DFT results

Q: What does RPBE give for zinc-blende SiGe (F-43m) (remark: doubtful: it includes the strain energy of another functional's geometry)?
A: The ΔHf is 0.04 eV atom⁻¹.

As measured, unstrained AgAsHgS3 (Cc) has a band gap of 1.9 eV (powder).
Q: What does HSE06@PBE give for AgAsHgS3 (Cc) (ε_biax = +1% in the (001) plane, all other strains zero)?
A: The theoretical E_gap is 2.01 eV.

Task: estimate the LDA result for CoSiTi (Pnma).
Answer: average volume per atom 12.4 Å^3/atom

Task: estimate the r2SCAN result for Al2C2La3Mn3 (P-4m2) (P = 8 GPa).
Answer: net magnetization 0.90 Bohr magnetons per atom